compound, space group, method, calculated band-gap energy [eV], experimental value
KSbP₂S₆, "P2₁, no. 4", HSE, 3.17, "band gap 2.9 eV (powder, 295 K, UV-vis diffuse reflectance)"